| Crystal | Symmetry | Case | Method | Remark | Result | experiment |
|---|---|---|---|---|---|---|
| rhombohedral Al2GaIn2As5 | R3m | - | MACE-MPA-0 (machine-learned potential) | - | average volume per atom 25.8 Å3/atom | - |
| Mo | - | (110)-oriented slab, thickness of about 9 Å, with substitution of the outermost Mo by W | rSCAN | - | calculated Eg 0.00 eV | - |
| HfZrS4 | C2/m | sheet, 1 layer | PBE+D3(BJ) | - | cleaving energy 0.40 J/m² | - |
| trigonal AlScYN3 | P3m1 | (11-20) slab, film 8.0 angstroms in thickness | DFT (PBEsol) | - | calculated Eg^dir 0.938 eV | - |
| ScInN2 | C2/m | neutral Sc vacancy, 32-atom cell | DFT (PBEsol) | doubtful: the moment doesn't fit the electron count, so bands are partly filled on this k-mesh | net spin magnetisation per cell 1.707 μ_B; maximum local spin moment 0.201 μ_B | - |
| monoclinic ReMoS2Se2 | Cm | two-dimensional (2D) nanosheet, 2-layer slab | PBE+D3(BJ) | - | mean NN distance 2.427 Å; vertical distance between the top and bottom atoms 9.643 Å; mean interlayer distance 6.214 Å | - |
| rhombohedral Al2TeSe | R3m | two-dimensional (2D) nanosheet, 3-layer slab | DFT-LDA | - | cleaving energy 0.16 J/m² | - |
| spinel Al2CdO4 | - | - | DFT (PBE) | - | average electronic part of the relative permittivity 3.747; long-wavelength index of refraction (isotropic average) 1.936; birefringence (ne − no) 0.000 | - |
| rhombohedral MgHgTe2 | R3m | (11-20) slab, film 6.9 angstroms in thickness | HSE06@PBE | - | calculated Eg^dir 1.980 eV | - |
| orthorhombic GaAu | Pnma | - | DFT (PBE) | - | a 6.181 Å; lattice parameter b 3.715 Å; cell length c 6.455 Å; calculated density 11.95 g cm⁻³; mean NN distance 2.649 Å; minimum nearest-neighbour distance 2.649 Å | a = 6.267, b = 3.421, c = 6.397 Å (diffraction, on the paper's own axes) |
| GaSb | - | (110) slab, film 10.8 angstroms in thickness | DFT (PBE) | - | electron affinity 3.79 eV | electron affinity 4.06 eV (single crystal, (110) face, photoelectric threshold minus gap) |
| rhombohedral HgCdAsI | R3m | (11-20) slab, film 6.7 angstroms in thickness | vdW-DF-cx | - | ionization potential 5.12 eV | - |
| tetragonal Ba6SiGeO10 | I-42m | - | rigid-ion Morse (force field) | - | polycrystalline transverse sound velocity 2.477 km s⁻¹; Debye temperature from elastic wave velocities 316.7 K | - |
| WMo | Cmmm | neutral Mo vacancy, 32-atom cell, Mo-rich | DFT (PBE) | - | energy of formation 3.07 eV | - |
| PtSnSSe3 | - | two-dimensional (2D) nanosheet | DFT-LDA | doubtful | electron affinity 5.10 eV | - |
| orthorhombic Nb3TaC4 | Pmm2 | vanadium atom occupying a Ta lattice site, 1 in every 4 substituted | r2SCAN meta-GGA | - | density of electronic states g(E) within roughly 0.4 eV on either side of the Fermi level 0.237 states/eV per atom | - |